| Formula | Space group | Case | observed | Method | Remark | Result |
|---|---|---|---|---|---|---|
| Fe3PtB2 | Fmm2 | - | - | HSE06 | - | computed band gap E_g 0.00 eV |
| K2AsF5 | I4mm | - | - | r2SCAN | - | computed band gap E_g 5.71 eV |
| CrSi2-type TaGe2 | - | - | - | HSE06 | - | min. optical phonon freq. at Γ (imag. as negative) 68.21 cm-1 |
| Bi2S2Se | Immm | - | - | LDA | - | Hill-averaged shear modulus G_H 14.02 GPa; VRH Young's modulus 37.73 GPa; ν_H 0.345; longitudinal wave speed c_L in a polycrystal 3.017 km/s; polycrystalline transverse sound velocity 1.466 km/s |
| V2Ta | P-3m1 | - | - | TM | - | formation energy per atom 0.06 eV/atom |
| Sr3S2Te | P-3m1 | - | - | PBEsol+D3(BJ) | - | bulk modulus K 51 GPa |
| CsBe4P3 | P4/mmm | +1% axial strain in the [100] direction | - | r2SCAN | doubtful | orientationally averaged electronic relative permittivity ε_r,∞ 7.347; mean long-wavelength refractive index 2.711 |
| MgSc3O | Pm-3m | - | - | PBEsol | - | electronic density of states near the Fermi level (within about 0.2 eV) 0.558 states/eV per atom |
| Hg7Se4Te3 | R3m | lattice parameters set to Pb7Se4Te3 values | - | PBEsol | - | electronic density of states near the Fermi level (within about 0.4 eV) 0.121 states/eV per atom |
| Ti4SnN2O | P-6m2 | - | - | PBEsol | - | computed band gap E_g 0.00 eV |
| SrCaGe2Se4 | P2/m | -2.4% biaxial strain in the (001) plane | - | optB88-vdW | - | volume per atom 25.3 Å^3/atom |
| LiRh2Si | Fm-3m | - | - | HSE06 | - | volume per atom 11.7 Å^3/atom |
| BaZnO2 | P3_121 | -3.6% axial strain in the [0001] direction | unstrained BaZnO2 (P3121): volume = 16.84 Å³/atom (diffraction) | PBEsol | - | volume per atom 16.2 Å^3/atom |
| K2LiIrCl6 | I4/m | - | - | PET-MAD-S 1.6 (machine-learned potential) | - | Hill-averaged shear modulus G_H 10.33 GPa; VRH Young's modulus 27.67 GPa; elastic stiffness c11 49.88 GPa; elastic stiffness c12 12.59 GPa; elastic stiffness c13 23.67 GPa; elastic stiffness c33 39.31 GPa |
| Ti3MoIr2 | Cmmm | - | - | N12 | - | formation energy per atom -0.71 eV/atom |
| Mg2LaZn2 | I4/mmm | -3% biaxial strain in the (110) plane | - | TM | doubtful | E(ε) − E(0) 14.68 meV per atom |
| RhNiP | P-62m | - | - | AM05 | - | electronic density of states near the Fermi level (within about 0.2 eV) 0.478 states/eV per atom |
| Zr2TaNbGe2 | Immm | (001) biaxial strain, ε = -1.5% | - | HSE06 | - | electronic density of states near the Fermi level (within about 0.2 eV) 0.354 states/eV per atom; E(ε) − E(0) 9.486 meV per atom; direction-averaged in-plane stress σ_ip (positive for tension) -5.551 GPa |
| PbGe2Te3 | Cm | +2% biaxial strain in the (001) plane, other dimensions held | - | HSE06 | - | computed minimum direct energy gap 1.291 eV |
| Rb2SnH6 | P-3m1 | - | - | AFQMC | - | cohesive energy E_c 2.172 eV/atom |
| RhNi2Mg3 | P4/mmm | - | - | r2SCAN | without LO-TO splitting | highest Γ-point phonon frequency 331 cm-1 |
| K2ScBiTe4 | P2/m | - | - | HSE06 | doubtful | electron effective mass m* 0.27 mₑ |
| CsCdYF6 | P312 | - | - | r2SCAN | - | computed minimum direct energy gap 5.910 eV |
| PbZn3TeSe3 | Pm | - | - | HSE06 | - | min. optical phonon freq. at Γ (imag. as negative) 37.51 cm-1 |